Computed values

ordered CdS0.25Se0.5Te0.25 (P3m1), under biaxial strain of +0.5% in the (0001) plane | PBE (remark: doubtful: the gap is so narrow that the bands may be crossed or inverted) | calculated electronic band gap 0.08 eV
ordered Hf0.5Zr0.5Ge0.5Sn0.5O4 (I-4) | PBEsol (remark: doubtful: the cell is unstable against strain in DFT) | C11 216.8 GPa | C12 345.4 GPa | C13 122.8 GPa | C33 316.9 GPa | C44 5.60 GPa
PtAuSn8 (C222) | PBEsol (remark: doubtful: it includes the strain energy of another functional's geometry) | formation energy per atom -0.23 eV per atom
Sn3TeSe5 (P31m), lattice fixed to that of Pt3TeSe5 | LDA | DOS within ~0.2 eV of EF 0.320 states/eV per atom
ordered MgS0.5Te0.5 (P3m1) | PET-OMAD-S (machine-learned potential) | formation energy per atom -1.07 eV per atom
W4Hf3Si5 (Cm) | optB88-vdW | average volume per atom 16.8 Å³/atom
Ba3Al2Si2 (Immm), -3% biaxial strain in the (100) plane | PBEsol | average volume per atom 29.0 Å³/atom [experiment: unstrained Ba3Al2Si2 (Immm): volume 29.86 Å³/atom (diffraction)]
LiAgB2C2 (P-3m1) | MACE-MPA-0 (machine-learned potential) | formation energy per atom -0.01 eV per atom
AgNi5Sn2 (Pm) | PBE | DOS within ~0.2 eV of EF 0.714 states/eV per atom
rock-salt ScN (Fm-3m), -2% biaxial strain in the (001) plane | PBEsol | density ρ 4.535 g/cm^3 | mean nearest-neighbor separation 2.188 angstrom | shortest N nearest-neighbour distance 2.188 angstrom | longest N bond length in the first coordination shell 2.255 angstrom | lattice strain Δd/d0 of the (001) planes 1.023 % [experiment: unstrained ScN (Fm-3m): density 4.2 g/cm³]
AlBNSb (P-6m2) | PBE+D3(BJ) | average volume per atom 19.1 Å³/atom
titanium aluminide (TiAl) (P-6m2), under biaxial strain of -1.6% in the (11-20) plane | r²SCAN | DOS within ~0.2 eV of EF 1.138 states/eV per atom | average electron speed at the Fermi level 3.188 10⁵ m/s | E_strain 3.288 meV atom⁻¹ | ⟨σ∥⟩ (tension positive) -1.732 GPa
cubic Laves phase lanthanum dialuminide, P = 3 GPa | PET-OMAD-S (machine-learned potential) | average volume per atom 20.6 Å³/atom
TiGeSi2O8 (P3m1), P = 10 GPa | PBEsol (remark: doubtful) | average electron effective mass 4.79 m_0
Sr2TiPbO6 (P4/mmm) | PBE | average volume per atom 14.2 Å³/atom
Mg3Ag2P2S (P4/mmm) | r2SCAN+D4 | DOS within ~0.2 eV of EF 0.342 states/eV per atom
TlNaF2 (R-3m), lattice fixed to that of KNaF2 | PBEsol (remark: without LO-TO splitting) | top zone-centre optical mode 307 1/cm
Fe2Au3 (I4/mmm) | PBE | DOS within ~0.2 eV of EF 0.746 states/eV per atom | largest single-site spin moment (m_max) 2.939 Bohr magnetons
BiSbSeTe2 (C2/m), under biaxial strain of +1.5% in the (100) plane | PBE+D3(BJ) | lattice constant a 19.45 angstrom | unit-cell edge length b 4.305 angstrom | c-axis length 7.466 angstrom | density ρ 7.124 g/cm^3 | mean nearest-neighbor separation 3.006 angstrom | shortest Te nearest-neighbour distance 2.976 angstrom
Zr2MoHfSi4 (Pm) | r²SCAN | density ρ 7.167 g/cm^3 | mean nearest-neighbor separation 2.547 angstrom | lattice constant a 5.185 angstrom | unit-cell edge length b 3.762 angstrom | c-axis length 6.764 angstrom | cell angle beta (conventional cell) 91.44 °
matlockite-type BaFI | PBE+D3(BJ) | average volume per atom 28.8 Å³/atom [experiment: volume 28.74 Å³/atom (diffraction)]
Rb2Te (Fm-3m), on the lattice of Rb2Se | r²SCAN | softest optical mode frequency at q = 0 (negative if unstable) 90.57 1/cm
In2AlAs3 (P3m1) | PBEsol | incompressibility 61 GPa
V6PtPd (Pm-3) | PBEsol | calculated electronic band gap 0.00 eV
V2Co3Cu3 (C2/m), -4.5% axial strain in the [001] direction | r²SCAN | DOS within ~0.2 eV of EF 0.587 states/eV per atom
aluminum niobate (AlNbO4) (P21/c) | r²SCAN (remark: doubtful) | average electron effective mass 1.13 m_0
Ta2Nb4CN2 (C2), -1% axial strain in the [001] direction | PBE | average volume per atom 13.6 Å³/atom
AgInS2 (Pmm2) | revTPSS (remark: doubtful: it includes the strain energy of another functional's geometry) | energy per atom referenced to the I-42d atomic arrangement 9.536 meV atom⁻¹
Lu2CdSe4 (Fd-3m), +0.5% biaxial strain in the (110) plane | PBEsol | density ρ 6.854 g/cm^3 | mean nearest-neighbor separation 2.679 angstrom | shortest Lu nearest-neighbour distance 2.778 angstrom | longest Lu bond length in the first coordination shell 2.782 angstrom | lattice strain Δd/d0 of the (110) planes -0.495 % [experiment: unstrained Lu2CdSe4 (spinel, Fd-3m): density 6.7 g/cm³]
ordered Mg0.6Zn0.4O (R-3m), P = 8 GPa | PBE | lattice constant a 2.983 angstrom | c-axis length 36.55 angstrom | density ρ 5.017 g/cm^3 | mean nearest-neighbor separation 2.102 angstrom | shortest O nearest-neighbour distance 2.083 angstrom | longest O bond length in the first coordination shell 2.137 angstrom
ZrTiO4 (I41/a) | PBEsol | softest optical mode frequency at q = 0 (negative if unstable) 123.9 1/cm | ε∞ (isotropic average) 6.093 | long-wavelength refractive index n∞ averaged over polarisation directions 2.468 | ne − no -0.197 [experiment: ZrTiO4 (Pbcn): refractive index 2.2 (film, at 500 nm)]
orthorhombic perovskite barium titanate, under biaxial strain of +3.6% in the (001) plane | vdW-DF-cx | calculated electronic band gap 2.04 eV [experiment: unstrained BaTiO3 (tetragonal, P4mm): band gap 3.2 eV]